DFT results

At the r2SCAN+rVV10 level, NaBiS2 (space group P2/c) shows a volume of 23 Å³ per atom. According to optB86b-vdW, Sr3As2S6 (space group P21/c) has a volume of 25 Å³ per atom. According to r2SCAN+rVV10, LiBa4BiTe3 (space group Pnma) has a volume of 40 Å³ per atom. According to r2SCAN+U, ZnNiGeO4 (space group Imma) has a volume of 10 Å³ per atom. At the r2SCAN level, Al3O3(PO4) (space group P21/c) shows a volume of 10 Å³ per atom. According to HSE06, Ba4Ge5Si3O20 (space group P1) has a volume of 16 Å³ per atom. According to r2SCAN, CeSc2In9(BO3)12 (space group P3) has a volume of 11 Å³ per atom. According to r2SCAN, Ga2Nb3HS6 (space group P-3c1) has a volume of 20 Å³ per atom. According to r2SCAN, CoNi8Cu6 (space group P-3m1) has a volume of 11 Å³ per atom. According to r2SCAN, HfNiSn (space group P42/mmc) has a volume of 19 Å³ per atom. Experimentally, HfNiSn (F-43m) has a volume of 18.77 Å³/atom (diffraction). According to r2SCAN+rVV10, Ti13Se8S18 (space group P-3) has a volume of 20 Å³ per atom. At the r2SCAN+rVV10 level, BeHf8Te4 (space group I-42m) shows a volume of 24 Å³ per atom. At the r2SCAN level, Re2FeNi12Rh8B6 (space group Fm-3m) shows a volume of 11 Å³ per atom. According to r2SCAN, MnScTi2O6 (space group R3) has a volume of 11 Å³ per atom. According to r2SCAN, Fe3Pt (space group Pm-3n) has a volume of 13 Å³ per atom. In the lab, Fe3Pt (Pm-3m) shows a volume of 12.97 Å³/atom (diffraction). According to r2SCANh, Ba4LaSbSe4 (space group I4/m) has a volume of 36 Å³ per atom. At the r2SCAN level, Ti2BiO (space group Immm) shows a volume of 18 Å³ per atom. According to r2SCAN, RhPdGa (space group Pnma) has a volume of 14 Å³ per atom. At the r2SCAN level, Y9N11 (space group P4/mmm) shows a volume of 15 Å³ per atom. According to r2SCAN+rVV10, SnS (space group P213) has a volume of 27 Å³ per atom. In experiments on SnS (Pnma), the volume is 24.31 Å³/atom (diffraction). According to r2SCAN+rVV10, Sn2SeS (space group Pmc21) has a volume of 26 Å³ per atom. At the r2SCAN level, Sr3Ca3CuNi4O15 (space group R3) shows a volume of 12 Å³ per atom. At the r2SCAN+rVV10 level, Hg4Cd5Se4S5 (space group C222) shows a volume of 27 Å³ per atom. According to r2SCAN, Pa2GeO6 (space group P-1) has a volume of 15 Å³ per atom.